formula  space group  case  method  remark  volume per atom [Å³ per atom]  experiment
Br1 F5  Cmc2$_1$, No. 36  -  PET-OMat-S+D3(BJ) (machine-learned potential)  doubtful: it relaxed to a cell whose proportions differ from the given one's by over 8%  15.9  -
Fe2 Se6 Sr1  P$\bar{3}$1m, No. 162  pressurized to 1.5 GPa  DFT-r2SCAN  doubtful: it relaxed to a cell whose proportions differ from the given one's by over 8%  23.7  -
Cd1 Ga1 In1 O4  R3m, No. 160  -  SevenNet-0 (machine-learned potential)  -  13.3  -
C1 S14  R$\bar{3}$m, No. 166  under biaxial strain of +3% in the (0001) plane  rVV10  -  26.4  unstrained C1 S14 (R-3m): volume = 25.30 Å³/atom (diffraction)
C6Cl4O2  P21/c  -0.75% biaxial strain in the (001) plane  rVV10  -  16.2  unstrained C6Cl4O2 (P21/c): volume = 17.01 Å³/atom (100 K, diffraction)
ordered ZrS$_{1.5}$Se$_{0.5}$  C2/m, No. 12  -  PET-MAD-S 1.6+D3(BJ) (machine-learned potential)  -  24.0  -
Ti$_2$Cr$_2$AlC$_3$ MAX phase  -  -  MACE-MPA-0 (machine-learned potential)  -  10.6  -
C$_3$H$_5$F$_5$NNb  Pna2$_1$, No. 33  -  PET-MAD-S 1.6+D3(BJ) (machine-learned potential)  -  12.9  -